DFT results

MgCdZn2Te4 (space group Cm) by HSE06 => calculated band gap 1.81 eV
NbVSb4 (space group Cm), (010)-oriented surface, 5.4 Å film by HSE06 => calculated band gap 0.00 eV
AcOH (space group F-43m), (110)-oriented surface, 6.2 Å film by HSE06 => calculated band gap 3.86 eV
Ba2SrPd (space group Immm) by HSE06 => calculated band gap 0.00 eV
Mg2Hg2Pb3GeAs8 (space group C2) by HSE06 => calculated band gap 0.00 eV
Fr4RbBr5 (space group Immm), (010)-oriented surface, 14.5 Å film by HSE06 => calculated band gap 4.95 eV
Mg2GaGe (space group P2_1/m), (010)-oriented surface, 7.9 Å film by HSE06 => calculated band gap 0.00 eV
Y3PTe2, (10-10) thin film, about 11 Å thick (on the ordered crystal's own axes) by HSE06 => calculated band gap 0.00 eV
K4Cd2PbSn (space group Amm2) by EV93 => calculated band gap 0.16 eV
YGe (space group Pnma) by optB86b-vdW => calculated band gap 0.00 eV; vs experiment: YGe (Cmcm): band gap 0 eV (metallic, no gap)
IrSbS (space group Pca21), (010) surface, 6.0 Å film by HSE06 => calculated band gap 0.79 eV
In5P2As3 (space group C2), (100)-oriented surface, 14.2 Å film by HISS => calculated band gap 1.52 eV; vs experiment: In5P2As3 (alloy, F-43m): band gap 0.79 eV (film, 77 K, photoluminescence)
Zn4STe3 (space group I-42m) by PBEsol+D3 => calculated band gap 1.31 eV
Ce2Ru2Al, (010) film, about 10 Å thick, with La for the outermost Ce by r²SCAN => calculated band gap 0.00 eV
Ge2Si7C (space group R3m), (11-20)-oriented surface, 7.5 Å film by HSE06 => calculated band gap 0.00 eV
K3ScF6 (space group C2/m) by DD-RSH-CAM => calculated band gap 13.25 eV